When YF3 (Pnma) is measured, the formation enthalpy is -1718 kJ/mol (298.15 K, calorimetry).
Q: What does SCAN give for orthorhombic yttrium fluoride (Pnma, No. 62)?
A: The formation energy is -4.5 eV atom⁻¹.